DFT results

Q: What does DFT-PBEsol give for MoCo2 (Immm)?
A: The magnetic moment per atom is 0.31 μB/atom.

Task: estimate the HSE12s result for MgGdSc2Pt2 (C2/m).
Answer: magnetic moment per atom 1.26 μB/atom

Q: What does DFT (LDA) give for CaLa2VO6 (No. 148)?
A: The magnetic moment per atom is 0.10 μB/atom.

Q: What does DFT (LDA) give for CoPt3 (No. 221) (shear strain of +3.6% between the [110] and [001] directions)?
A: The magnetic moment per atom is 0.63 μB/atom.
Experimentally, unstrained Co0.25Pt0.75 (Pm-3m) has a saturation moment per atom of 0.7 μB.

Q: What does mBJ give for ZnCrF6 (R-3) (-1.2% uniaxial strain along [0001])?
A: The magnetic moment per atom is 0.25 μB/atom.

Q: What does r²SCAN+rVV10 give for FeAuF6 (No. 148) (biaxially strained by -1.6% in the (10-10) plane)?
A: The magnetic moment per atom is 0.38 μB/atom.

Task: estimate the DFT (r2SCAN) result for Mn3InC (No. 221).
Answer: magnetic moment per atom 1.98 μB/atom

Q: What does PBEsol+SOC give for LaCePt2In6 (No. 38)?
A: The magnetic moment per atom is 0.07 μB/atom.

Task: estimate the DFT-PBEsol result for Co5NiPt3 (No. 157).
Answer: magnetic moment per atom 1.14 μB/atom

Q: What does DFT-PBEsol give for CaReF6 (No. 148) (biaxially strained by +1% in the (11-20) plane)?
A: The magnetic moment per atom is 0.38 μB/atom.

Task: estimate the DFT (LDA) result for Ni2AlGa (No. 123) (with the lattice vectors of Pd2AlGa).
Answer: magnetic moment per atom 0.00 μB/atom

Q: What does HSE06+D3(BJ) give for TiPt2Se4Te2 (P-3m1)?
A: The magnetic moment per atom is 0.03 μB/atom.

Q: What does DFT (r2SCAN) give for MnTe (No. 36) (uniaxially strained by +2.4% along [100])?
A: The magnetic moment per atom is 0.00 μB/atom.

Task: estimate the hybrid DFT (HSE06) result for CuNiO2 (No. 12) (remark: doubtful: it relaxed to a cell whose proportions differ from the given one's by over 8%).
Answer: magnetic moment per atom 0.25 μB/atom

Q: What does AM05 give for Cu3Au-type Ni3In?
A: The magnetic moment per atom is 0.18 μB/atom.

Task: estimate the DFT (r2SCAN) result for Mn2AuC (No. 12).
Answer: magnetic moment per atom 1.41 μB/atom

Task: estimate the DFT (LDA) result for Nb2V2Au3 (No. 156) (remark: not the ground state).
Answer: magnetic moment per atom 0.17 μB/atom

Task: estimate the TM result for MnNbAl (P63/mmc) (on the lattice of TiNbAl).
Answer: magnetic moment per atom 0.86 μB/atom

Task: estimate the DFT (LDA) result for SrRuTeO6 (No. 149).
Answer: magnetic moment per atom 0.22 μB/atom

Task: estimate the hybrid DFT (HSE06) result for MnNi5P (No. 123).
Answer: magnetic moment per atom 0.89 μB/atom

Q: What does hybrid DFT (HSE06) give for MnNiF6 (No. 148)?
A: The magnetic moment per atom is 0.62 μB/atom.
As measured, it has a saturation moment per atom of 0.569 μB (LiSbF6 type, 4.2 K, magnetization vs 1/H).

Q: What does HISS give for CoCu8 (No. 139) (with the lattice vectors of CoNi8)?
A: The magnetic moment per atom is 0.21 μB/atom.

Task: estimate the AM05+U result for Gd3ScO (No. 221) (under 4.5 GPa) (remark: not the ground state).
Answer: magnetic moment per atom 4.41 μB/atom

Q: What does optB86b-vdW give for Cu2MoBr6 (No. 148)?
A: The magnetic moment per atom is 0.22 μB/atom.

Task: estimate the DFT (LDA) result for Fe3Ag3O4 (No. 166) (remark: not the ground state).
Answer: magnetic moment per atom 1.09 μB/atom

Q: What does HSE12s give for VInSbF6 (P3)?
A: The magnetic moment per atom is 0.33 μB/atom.

Task: estimate the DFT (r2SCAN) result for GdInAl3 (I4mm) (remark: not the ground state).
Answer: magnetic moment per atom 1.46 μB/atom

Task: estimate the v2-sregTM result for B20 MnSi (P213) (+2.25% biaxial strain in the (001) plane).
Answer: magnetic moment per atom 0.91 μB/atom
In the lab, unstrained MnSi (cubic B20, P213) shows a saturation moment per atom of 0.2 μB (single crystal, SQUID magnetometry).

Task: estimate the DFT (r2SCAN) result for Sr2CrTaO6 (No. 87) (remark: not the ground state).
Answer: magnetic moment per atom 0.30 μB/atom

Q: What does PBEsol+SOC give for BaLaFeO4 (No. 107) (remark: doubtful: the result may owe much to the strain of another method's geometry)?
A: The magnetic moment per atom is 0.55 μB/atom.

Task: estimate the DFT-PBEsol result for HfFeIrZn (F-43m) (on the lattice of TiFeIrZn).
Answer: magnetic moment per atom 0.16 μB/atom

Task: estimate the DFT (LDA) result for Mn2OSe (No. 156) (under 1 GPa).
Answer: magnetic moment per atom 0.68 μB/atom